First-principles data

NTa (P6_3/mmc), -1.5% biaxial strain in the (0001) plane by r2SCAN -> a 2.863 Å, cell length c 5.935 Å, mass density 15.37 g cm⁻³, mean nearest-neighbour distance 2.221 Å, minimum first-shell coordination distance d_min of N 2.221 Å, maximum first-shell bond length around nitrogen 2.221 Å; vs experiment: unstrained NTa (P63/mmc): a = 3.048, c = 4.918 Å (diffraction); unstrained NTa (ε, hexagonal B35): density 14.3 g/cm³
Mg7Sn (P-6m2) by PBEsol -> mass density 2.667 g cm⁻³, mean nearest-neighbour distance 3.122 Å, average distance from the Sn site to its 12 nearest neighbors 3.171 Å
In4BP3Sb2 (R3m) by PET-MAD-S 1.6 (machine-learned potential) -> E_form 0.08 eV per atom
AgHgPd2 (C2/m) by PET-OMat-S (machine-learned potential) (remark: without LO-TO splitting) -> highest optical phonon frequency at Γ 183 cm^-1